Within PBE+U, KBaNiO3 (potassium barium nickel oxide) (Cmce) is found to have a volume of 17.8 Å^3/atom.
Within PBEsol, ordered In0.6Al0.4P (I-4m2) is found to have a volume of 23.3 Å^3/atom.
Within PBEsol, Cd2TiSnO6 (cadmium titanium tin oxide) (R3) (-2% biaxial strain in the (0001) plane) is found to have a volume of 12.2 Å^3/atom.
Within PBE+U, Pb3V4O13 (lead vanadium oxide) (R3m) is found to have a volume of 13.4 Å^3/atom.
Within LDA, PdMoTe4 (palladium molybdenum telluride) (P-3m1) (at 2 GPa) is found to have a volume of 23.7 Å^3/atom.
In experiments on unstrained NbN (P63/mmc), the volume is 10.55 Å³/atom (diffraction). Within PET-MAD-S 1.6 (machine-learned potential), δ′-NbN (+1.6% uniaxial strain along [0001]) is found to have a volume of 10.9 Å^3/atom.
Within PBE, IrCoSi4 (iridium cobalt silicide) (P4/mmm) is found to have a volume of 14.2 Å^3/atom.
Within PET-OMat-S (machine-learned potential), Bi2NiAlO6 (bismuth nickel aluminum oxide) (R3) is found to have a volume of 12.2 Å^3/atom.
Within PBE, TiSi (titanium silicide) (Cmmm) (+0.5% uniaxial strain along [001]) is found to have a volume of 14.6 Å^3/atom.
In experiments on CuAlO2 (R-3m) at ambient pressure, the volume is 10.04 Å³/atom (diffraction). Within PBE+D3(BJ), CuAlO2 (R3m) (at 4.5 GPa) is found to have a volume of 9.4 Å^3/atom.
TiSiO4 (R-3m) was studied in SevenNet-0+D3(BJ) (machine-learned potential), where its volume equals 20.4 Å^3/atom.
LiGaC (lithium gallium carbide) (F-43m) was studied in PET-OMAD-S (machine-learned potential), where its volume equals 10.0 Å^3/atom.